DFT results

According to DFT-r2SCAN, cubic RbCaF3 (rubidium calcium fluoride) [Pm-3m] has a calculated least direct gap of 7.57 eV. Measurements on it find a band gap of 10.8 eV (perovskite, impurity luminescence excitation spectrum). At the DFT-HSE06 level, orthorhombic InO(OH) (indium oxyhydroxide) [Pmn21] shows a calculated least direct gap of 3.53 eV. Measurements on it find an optical gap of 3.7 eV (at an unstated temperature, by diffuse reflectance, on a powder).